First-principles data

Sr4AuIn3 (space group Pmm2, No. 25) | r2SCAN+rVV10 | volume: 33.4 Å³ per atom
Au7Li (space group I4/mmm, No. 139) | HSE06 | volume: 17.0 Å³ per atom
BaCa2Zn2MgCd (space group R3m) | SG4 | volume: 29.7 Å³ per atom
tetragonal InTe (space group I4/mcm), -2.4% biaxial strain in the (100) plane | r2SCANh | volume: 32.3 Å³ per atom; vs observed: unstrained InTe (Fm-3m): volume = 29.22 Å³/atom (diffraction)
Cd2Hg2SeTe3 (space group P1, No. 1) | PBEsol | volume: 33.0 Å³ per atom
C6F6 (space group P2_1/c, No. 14) | r2SCAN+D3(BJ) | volume: 11.9 Å³ per atom; vs observed: C6F6 (I41/a): volume = 12.62 Å³/atom (125 K, diffraction)
TiNbSi4 (space group C2/m, No. 12), +3% (001) biaxial strain | r²SCAN | volume: 15.2 Å³ per atom
IrGa2O6 (space group Pnnm, No. 58), +2% uniaxial deformation along [100] | MACE-MPA-0 (machine-learned potential) | volume: 11.3 Å³ per atom
Zr3Ni4Ge2Si2 (space group Immm, No. 71), +3% (010) biaxial strain | HSE06 | volume: 15.0 Å³ per atom
ZnSc4As4S (space group R3m) | PBEsol | volume: 26.0 Å³ per atom
CoAg2Ni6Cu6 (space group Fmm2, No. 42), at 4 gigapascals | EAM (force field) | volume: 12.0 Å³ per atom
Hf4TiSe5Te5 (space group P3m1, No. 156), -1.5% uniaxial deformation along [1-100] | rev-vdW-DF2 | volume: 26.5 Å³ per atom
Sn3SSeTe (space group C2), C2 order with 71% unlike pairs | r²SCAN | volume: 28.9 Å³ per atom
SrPbO3 (space group I4/mcm) | r²SCAN | volume: 14.8 Å³ per atom; vs observed: SrPbO3 (Pnma): volume = 14.54 Å³/atom (diffraction)
Au3PS4 (space group P-43m, No. 215) | r²SCAN | volume: 21.1 Å³ per atom
Rb2CuAgHfTe4 (space group C222, No. 21), at 4 gigapascals | r²SCAN | volume: 29.6 Å³ per atom
Sc7Ge2Te2 (space group Imm2, No. 44) | PBEsol | volume: 21.7 Å³ per atom
MgPt2Al (space group P4/mmm, No. 123), +1% uniaxial deformation along [001] | r²SCAN | volume: 15.0 Å³ per atom
NaCl-type gallium telluride, +1% uniaxial deformation along [110] | PBEsol | volume: 24.4 Å³ per atom; vs observed: unstrained GaTe (C2/m): volume = 29.94 Å³/atom (diffraction)
Cd2HfZrN4 (space group Imma, No. 74), Imma-type order, 46% pairs of dissimilar atoms | PET-OMAD-S (machine-learned potential) | volume: 12.5 Å³ per atom
TiGa7 (space group Fm-3m, No. 225), +1% (001) biaxial strain | HSEsol | volume: 16.4 Å³ per atom
VNi5 (space group Cmmm, No. 65) | r²SCAN | volume: 10.7 Å³ per atom
Sr4Ni3PtIn4 (space group Pm) | r²SCAN | volume: 23.6 Å³ per atom
Mn5Ni (space group Amm2, No. 38), +2% uniaxial deformation along [010] | MEAM (force field) | volume: 12.3 Å³ per atom